Simulation summary

vdW-DF3-opt2 gives HfZr2S3Se3 (P3m1) a calculated VBM–CBM gap of 0.51 eV.
HSE06 predicts that 10H-SiC (P3m1) (-0.5% (10-10) biaxial strain) has a calculated VBM–CBM gap of 2.87 eV. As measured, unstrained SiC (hexagonal, P63mc) has a band gap of 2.86 eV (single crystal, 300 K, indirect, optical absorption).
HSE06 predicts that Ba₂MgSe₂I₂ (I4/mmm) has a calculated VBM–CBM gap of 2.62 eV.
mBJ predicts that SnSi₄Ge₂C (Cm) (-3% (001) biaxial strain) has a calculated VBM–CBM gap of 0.00 eV.
HSE06 predicts that D1a WNi₄ (uniaxial strain ε = +1.2% along [110]) has a calculated VBM–CBM gap of 0.00 eV.
HSE06 predicts that Al₃PAsSb (C222₁) has a calculated VBM–CBM gap of 1.85 eV.
HSE06 gives TaVSi₂As₂ (P4mm) a calculated VBM–CBM gap of 0.00 eV.
HSE06 gives K₂WOCl₅ (I4mm) (same cell size and shape as Rb₂WOCl₅) a calculated VBM–CBM gap of 0.00 eV.
HSE06 predicts that Ti2BTe (R-3m) has a calculated VBM–CBM gap of 0.00 eV.
BLYP gives ZrO2 (Pca21) (+1.2% shear strain between [001] and [010]) a calculated VBM–CBM gap of 3.71 eV. As measured, unstrained ZrO2 (phase not stated) has a band gap of 5.8 eV (indirect).
HSE06+D3(BJ) gives C₆N₆O₃ (P6₃/m) (pressure: 4 GPa) a calculated VBM–CBM gap of 3.25 eV.
HSE06 gives Ga₂BP₃ (P3m1) (uniaxial strain ε = +2.4% along [0001]) a calculated VBM–CBM gap of 1.53 eV.
optB88-vdW predicts that Ge₃Si₂ (R-3m) has a calculated VBM–CBM gap of 0.40 eV. In experiments on Si0.4Ge0.6 (alloy, amorphous), the optical gap is 1.53 eV (film, hydrogenated (about 10 at.% H), E04 gap (absorption 10^4 cm-1), photothermal deflection spectroscopy).
SG4 gives BaSrTe2 (R-3m) a calculated VBM–CBM gap of 1.42 eV.
revPBE0 predicts that MgGa₂Se₄ (P-42m) has a calculated VBM–CBM gap of 2.99 eV. Experimentally, MgGa2Se4 (defect chalcopyrite-like, tetragonal, I-4) has a band gap of 2.96 eV (powder, 300 K, UV-Vis-NIR diffuse reflectance).
rVV10 gives ZrTiSe₂S₂ (P2/m) a calculated VBM–CBM gap of 0.00 eV.
LDA predicts that LiSc₂NbO₆ (R3) has a calculated VBM–CBM gap of 3.74 eV.
LDA gives In₂O₃ (R3m) a calculated VBM–CBM gap of 0.52 eV. Experiment gives In2O3 (Ia-3) an optical gap of 3.7 eV.
HSE06 gives tetrataenite (NiFe) (+0.5% (110) biaxial strain) (remark: doubtful: it relaxed to a cell whose proportions differ from the given one's by over 8%) a calculated VBM–CBM gap of 0.00 eV.
PBEsol predicts that LiIrS₂ (R-3m) has a calculated VBM–CBM gap of 0.98 eV.
LDA predicts that LuIr (P63/mmc) (-2.4% uniaxial strain along [0001]) has a calculated VBM–CBM gap of 0.00 eV.
WC predicts that GeSi₂ (P-3m1) (+1% (0001) biaxial strain, out-of-plane dimension fixed) has a calculated VBM–CBM gap of 0.45 eV.
HSEsol predicts that InGa₃Al₃P₇ (R3m) has a calculated VBM–CBM gap of 1.66 eV.
PBEsol gives Ga2LuAlS6 (R3) a calculated VBM–CBM gap of 1.30 eV.